DFT results

At the LDA level, the (010) face of AlAs2In2Sb (space group Imm2, No. 44) (6.5 Å film) shows a theoretical band gap of 0.0 eV. At the PBE+D3 level, a nanosheet of Ge5P6Si (space group Cm, No. 8) (2 layers) shows a theoretical minimum direct band gap of 1.009 eV. According to rev-vdW-DF2, the (001) face of orthorhombic chromium monoboride (5.8 Å film) has a mean density of states in a window of roughly ±0.2 eV centred on EF of 0.783 states/eV per atom, a spin polarization near the Fermi level of 25.36 % and a maximum site-projected spin moment of 1.167 Bohr magnetons. According to rev-vdW-DF2, a nanosheet of alpha-germanium(II) selenide (1 layer) has an E_vac − E_CBM of 3.5 eV. Measurements on GeSe (Pnma) find an electron affinity of 4.27 eV (ionisation energy less the band gap). At the PET-OMAD-S (machine-learned potential) level, a Cu_Li center (site 4 of 6) in Li11Mg (space group P-6m2, No. 187) (1 in 44) shows a substitutional energy of 0.4 eV. According to HSE06@PBE, the (100) face of matlockite (ClFPb) (6.1 Å film) has an E_vac − E_CBM of 2.6 eV. At the SevenNet-l3i5 (machine-learned potential) level, the (10-10) face of zincite (zinc monoxide) (11.4 Å film) shows a surface formation energy of 0.9 J/m². According to optB88-vdW, ordered CuIn0.5Ga0.5Te2 (space group I-4, No. 82) has a theoretical HOMO-LUMO energy gap ΔEHL of 0.158 eV.